First-principles data

| Formula | Space group | Method | Result | observed |
|---|---|---|---|---|
| Sr2UAmO6 | P21/c | r2SCAN+U | hole mass (at 5° from a) 8.0 m_e; hole mass (at 5° from the normal to the ab plane) 14 m_e; hole mass (along b) 21 m_e | - |
| Ca₃NiGa₃Ge₂ | P6̄2m | r²SCAN | volume 19.6 Å³/atom | - |
| CaYAl₆ | Pmm2 | r²SCAN | plasma frequency 4.24 eV; rms Fermi velocity 5.83 ×10⁵ m/s; resistivity times mean free path 17.2 ×10⁻¹⁶ Ω m²; lowest plasma frequency 3.67 eV; highest plasma frequency 4.49 eV; resistivity times mean free path along best axis 15.1 ×10⁻¹⁶ Ω m² | - |
| MgCuAs | Pnma | r²SCAN | bulk modulus 87 GPa | - |
| Ca5AuGa2 | I4/mcm | r²SCAN | electrons per atom (filled shells, Au 5d) 9.9; band centre from the Fermi level (filled shells, Au 5d) -4.46 eV; electrons per atom (filled shells, Ga 4s) 1.5; band centre from the Fermi level (filled shells, Ga 4s) -5.82 eV; electrons per atom (filled shells, Ga 4p) 3.2; band centre from the Fermi level (filled shells, Ga 4p) -1.32 eV | - |
| Ca₂(BO₃)Cl | P2₁/c | r²SCAN | field gradient Vzz (B) 2.73 ×10²¹ V/m²; field gradient's asymmetry (B) 0.03; quadrupole coupling size (B) 2.68 MHz; highest NQR line (B) 1.34 MHz; field gradient Vzz (Cl) 3.03 ×10²¹ V/m²; field gradient's asymmetry (Cl) 0.99 | - |
| wurtzite GaAs | P63mc | r2SCAN shifted to the HSE06 gap | theoretical onset above band gap 0.12 eV; onset of direct absorption at 10 per μm 2.78 eV; direct absorption at 589 nm 4.1 per μm; efficiency of an ideal solar cell 0.5 μm thick by direct absorption 29.3 % | - |
| Cr4VTe8 | P-3m1 | r2SCAN+rVV10 | mean Bader charge (Cr) 0.96 e; mean Bader charge (V) 1.13 e; mean Bader charge (Te) -0.62 e | - |
| PdSe₂ | P2₁/c | GW (G0W0@r2SCAN) | theoretical least direct gap 1.11 eV; quasiparticle weight at valence top 0.73; quasiparticle weight at conduction bottom 0.74; theoretical band gap with spin-orbit coupling 0.93 eV; theoretical least direct gap with spin-orbit coupling 1.12 eV | PdSe2 (Pbca): band gap 0.4 eV (powder, resistivity) |
| AgPdO₂ | Pmna | r²SCAN | nearest neighbours (Pd–O) 2.02 Å; nearest neighbours (Ag–O) 2.15 Å | - |
| ScHf₃Mn₈ | Cm | r²SCAN | net magnetic moment 0.39 μB/atom | - |
| K₃La₂PmTe₆ | C2/m | r2SCAN+rVV10 | volume 37.7 Å³/atom | - |
| ZnGa₃ | P4/mmm | r²SCAN | mean Bader basin volume (Zn) 16.2 Å³; mean Bader basin volume (Ga) 17.8 Å³ | - |
| CaLaCuGaO₅ | Cm | HSE | theoretical least direct gap 3.65 eV | - |
| SmPtSn | P6̄2m | r²SCAN | states at Fermi level with spin-orbit coupling 0.29 per eV per atom | - |
| CaAuSi | P6̄m2 | r²SCAN | formation energy -0.71 eV/atom | - |
| AlSb | P4₂/mnm | r2SCAN+rVV10 | mean Bader basin volume (Al) 10.5 Å³; mean Bader basin volume (Sb) 50.8 Å³ | - |
| Sr8La | I4/mmm | r²SCAN | resistivity times mean free path along worst axis 51.3 ×10⁻¹⁶ Ω m²; spin polarisation of current -44 % | - |
| Li₂Tl₃InBr₆ | C2/m | r2SCAN + spin-orbit coupling | r2SCAN gap with the coupling 1.81 eV | - |
| Ce₂AgS₄ | Fdd2 | r²SCAN | volume 23.4 Å³/atom | - |
| Mg₇Ga | I4/mmm | r²SCAN | colour CIELAB (L*) 95; colour CIELAB (a*) 0.00; colour CIELAB (b*) 0.00; colour CIELAB (C*) 0.00 | - |
| Ba₂Pd₃As₂ | P2₁/c | r2SCAN+rVV10 | states at the Fermi level 0.15 per eV per atom | - |
| ZnPtCl₆ | C2 | r2SCAN+rVV10 | electrons per atom (filled shells, Zn 3d) 10; band centre from the valence band top (filled shells, Zn 3d) -5.20 eV; electrons per atom (filled shells, Pt 5d) 8.0; band centre from the valence band top (filled shells, Pt 5d) -3.62 eV; electrons per atom (filled shells, Cl 3p) 5.4; band centre from the valence band top (filled shells, Cl 3p) -2.21 eV | - |
| Ir₃Zn₂Ga | Cmmm | r²SCAN | resistivity times mean free path along worst axis 10.1 ×10⁻¹⁶ Ω m² | - |